{"formula": "Ir2Ti", "sg": "Cmcm", "xc": "r2SCAN meta-GGA", "mean atomic volume [Å³ per atom]": 14.7}
{"formula": "SnBaSeS", "sg": "P2_1/c", "xc": "r²SCAN+rVV10", "mean atomic volume [Å³ per atom]": 29.9}
{"formula": "Sc4CsO2N3", "sg": "R-3m", "xc": "r²SCAN+rVV10", "mean atomic volume [Å³ per atom]": 13.1}
{"formula": "Bi5PtSr8", "sg": "I-4", "xc": "r²SCAN+rVV10", "mean atomic volume [Å³ per atom]": 35.5}
{"formula": "ZrHfMg2N4", "sg": "R-3m", "xc": "r2SCAN meta-GGA", "mean atomic volume [Å³ per atom]": 11.3}
{"formula": "TiSi2N4", "sg": "R-3", "xc": "HSE06 hybrid DFT", "mean atomic volume [Å³ per atom]": 11.4}
{"formula": "Pb2HfSc2N2", "sg": "P-3m1", "xc": "r2SCAN meta-GGA", "mean atomic volume [Å³ per atom]": 17.9}
{"formula": "RuIrSn6", "sg": "C2221", "xc": "r2SCAN meta-GGA", "mean atomic volume [Å³ per atom]": 21.9}
{"formula": "Ni17O16", "sg": "R3m", "xc": "r2SCAN meta-GGA", "mean atomic volume [Å³ per atom]": 9.3}
{"formula": "GeSb6Te", "sg": "Pm", "xc": "r²SCAN+rVV10", "mean atomic volume [Å³ per atom]": 29.8}
{"formula": "Pd6Th2B", "sg": "Fm-3m", "xc": "r2SCAN meta-GGA", "mean atomic volume [Å³ per atom]": 17.5}
{"formula": "Ta5PtZn2", "sg": "P-4m2", "xc": "r2SCAN meta-GGA", "mean atomic volume [Å³ per atom]": 16.6}
{"formula": "Al2IrLi", "sg": "Fm-3m", "xc": "r²SCAN+rVV10", "mean atomic volume [Å³ per atom]": 13.4, "lab value": "volume 13.54 Å³/atom (diffraction)"}
{"formula": "Mg2SiO4", "sg": "Imma", "xc": "HSE06 hybrid DFT", "mean atomic volume [Å³ per atom]": 9.7, "lab value": "Mg2SiO4 (Pnma): volume 10.34 Å³/atom (diffraction)"}
{"formula": "Ba2Sr4La3W6N18", "sg": "Immm", "xc": "r2SCAN meta-GGA", "mean atomic volume [Å³ per atom]": 15.1}
{"formula": "Ca12H4Si3O16", "sg": "P-4", "xc": "r2SCAN meta-GGA", "mean atomic volume [Å³ per atom]": 13.0}